DFT results

tetragonal Mn6IrNi in #123 by GGA-PBE → magnetic moment 0.13 μB per atom
In6Se5S, sheet, +2% uniaxial strain along a shortest lattice vector by PBE+D4 (remark: doubtful) → ionization energy 5.94 eV
hexagonal Mo3ReS8 in #187, under an applied pressure of 1 GPa by DFT-LDA → density of states within about 0.4 eV of the Fermi level 0.248 states/eV per atom
rhombohedral ordered InAl0.5Ga0.5O3 in #146, +1.2% (0001) biaxial strain by GGA-PBE → energy relative to the unstrained cell 3.534 meV/atom, mean in-plane stress, positive in tension 4.395 GPa
monoclinic germanium dioxide in #15, +1% (001) biaxial strain by GGA-PBEsol → calculated band gap 3.53 eV; vs expt.: unstrained GeO2 (rutile, P42/mnm): band gap 4.68 eV
cubic Sr2HfPbO6 in #225 by GGA-PBE → formation energy -2.45 eV per atom
monoclinic Pt2PdTiSi4 in #6, in the unit cell of Pt2PdNiSi4 by GGA-PBE → density of states within about 0.2 eV of the Fermi level 0.537 states/eV per atom
monoclinic ordered WSe1.75S0.25 in #8, +2.25% shear deformation between [001] and [010] by PBE+D3(BJ) → calculated band gap 0.85 eV
monoclinic Pb5SnS4Se2 in #12, +1.5% [010] uniaxial strain by PET-OMAD-S (machine-learned potential) → volume 26.3 Å³ per atom
monoclinic CoPd3Si4 in #6, +2.4% (001) biaxial strain by PET-MAD-S 1.6 (machine-learned potential) → volume 14.3 Å³ per atom
cubic perovskite barium ruthenate in #221, +2% [111] uniaxial strain by GGA-PBEsol → spin polarisation near the Fermi level 3.61 %, energy relative to the unstrained cell 3.769 meV/atom, uniaxial stress, positive in tension 4.526 GPa
2H beta-gallium selenide, +1.6% (0001) biaxial strain by PET-OMat-S+D3(BJ) (machine-learned potential) → volume 25.2 Å³ per atom; vs expt.: unstrained GaSe (P63/mmc): volume 24.24 Å³/atom (diffraction)
tetragonal GeBiGaS4 in #119 by vdW-DF-cx (remark: doubtful) → density of states within about 0.2 eV of the Fermi level 0.093 states/eV per atom
cubic Li3Zn in #225 by vdW-DF2 → lowest optical phonon at the zone centre (negative if imaginary) 143.0 cm⁻¹
rhombohedral ordered BeCdSe0.5Te1.5 in #160 by GGA-PBE (remark: without LO-TO splitting) → highest zone-center phonon 504 cm⁻¹
c-boron nitride, under an applied pressure of 6 GPa by GFN1-xTB (tight binding) → hole mass (harmonic mean over directions) 0.741 m_e